Calculated properties

According to HSE, ordered Mg0.5Zn0.5Se (#160) (-3.6% equibiaxial strain in (0001)) has a calculated band gap of 2.80 eV. According to r2SCAN+D3(BJ), 1T-VS2 (#164) (uniaxial strain ∥ [11-20]: +2.4%, transverse dimensions constant) (remark: without LO-TO splitting) has a highest zone-center phonon of 384 cm-1. As measured, unstrained VS2 (P-3m1) has a highest zone-centre phonon of 390 cm⁻¹ (powder, 5 K, far-infrared absorption in a CsI pellet). At the LDA level, MnHgCl2 (#12) (+2.4% equibiaxial strain in (010)) shows a largest spin moment on one atom of 4.230 μB. At the GGA-PBEsol level, RhCu2In (P4/mmm) (+1.2% uniaxial strain along [001]) shows a volume of 14.0 Å³/atom. At the r²SCAN level, LaRh2B2N (#139) shows a resistivity at 300 K of 10.6 μΩ cm. According to evGW0@r2SCAN, MgB2GeO6 (#148) has a calculated band gap of 7.86 eV. According to GGA-PBEsol, LuInNb2O8 (#8) has a volume of 14.4 Å³/atom. At the GFN1-xTB (tight binding) level, zinc blende Sn0.5Ge0.5 (-0.75% equibiaxial strain in (110)) shows an energy relative to the unstrained cell of 0.776 meV/atom and a mean in-plane stress, positive in tension of -0.643 GPa. According to PET-OMAD-S (machine-learned potential), LaInSi2 (#164) (-4.5% equibiaxial strain in (11-20)) has a lowest optical phonon at the zone centre (negative if imaginary) of 56.73 cm⁻¹. According to HISS, alpha-As (-3% [11-20] uniaxial strain) has a calculated band gap of 0.00 eV. As measured, unstrained As (Cmce) has a band gap of 0.29 eV (quoted from a scanning tunnelling study). According to HSE, Na2WOCl5 (I4mm) has a formation energy of -1.43 eV/atom. According to rSCAN, YTi2AlC (P4/mmm) (remark: doubtful: it includes the strain energy of another functional's geometry) has an energy of mixing from Y3AlC and Ti3AlC in the Pm-3m structure of 161.6 meV/atom. At the r²SCAN level, B2 RuAl (#221) (sheared by +1.5% between the [001] and [110] axes) shows a density of states within about 0.2 eV of the Fermi level of 0.760 states/eV per atom, a mean Fermi velocity of 5.798 10⁵ m/s, an energy relative to the unstrained cell of 1.255 meV/atom and a shear stress of 2.034 GPa. According to r²SCAN, IrPTe (Pmn21) has a volume of 19.3 Å³/atom. According to GW (G₀W₀@HSE06), B1 CdS (+1% equibiaxial strain in (001)) has a calculated smallest direct gap of 2.810 eV. Experiment gives unstrained CdS (P63mc) a band gap of 2.4 eV (bulk). At the WC level, Ba2SrZn (#123) shows a formation energy of -0.08 eV/atom. According to r²SCAN, Nb2CrMn (#225) (+1% [001] uniaxial strain) has a density of states within about 0.2 eV of the Fermi level of 0.825 states/eV per atom, a mean Fermi velocity of 3.964 10⁵ m/s, an energy relative to the unstrained cell of 1.520 meV/atom and a uniaxial stress, positive in tension of 3.375 GPa. At the r²SCAN level, CsNa2BiBr6 (#146) (-1.2% equibiaxial strain in (0001)) (remark: without LO-TO splitting) shows a highest zone-center phonon of 172 cm-1. At the r²SCAN level, LaScAl2 (#123) shows a resistivity times mean free path, ρλ (in the basal plane) of 17.17 10⁻¹⁶ Ω m² and a resistivity times mean free path, ρλ (along c) of 22.38 10⁻¹⁶ Ω m². According to rVV10, YClBr2 (#12) ((001) in-plane biaxial strain of +2.25%, no out-of-plane cell relaxation) (remark: without LO-TO splitting) has a highest zone-center phonon of 250 cm-1. At the GGA-PBEsol level, CaCu2In (P4/mmm) shows a lowest optical phonon at the zone centre (negative if imaginary) of 13.46 cm⁻¹. According to HSE, LaCuIn2Si (Imm2) has a formation energy of -0.35 eV/atom. At the GGA-PBEsol level, TaMo (#65) shows a transverse speed of sound in a polycrystal of 2.468 km/s and an elastic Debye temperature of 325.1 K. At the B1WC level, InGaN2 (P3m1) shows a calculated smallest direct gap of 1.467 eV. In the lab, In0.5Ga0.5N (alloy, wurtzite, P63mc) shows a band gap of 1.75 eV (film, 295 K, optical absorption).